Computed values

Sr6Pb2SO (Fm-3m)
functional: r2SCAN
mean atomic volume: 32 Å3/atom

Ti-Mn-Rh-Pb compound TiMnRhPb (F-43m)
functional: r2SCAN
mean atomic volume: 15 Å3/atom

CsBrF6 (R-3m)
functional: rMS-RPBEl
mean atomic volume: 23 Å3/atom
expt.: CsBrF6 (R-3): volume 17.48 Å³/atom (diffraction)

HfTaGa (P4/nmm)
functional: PBEsol
mean atomic volume: 18 Å3/atom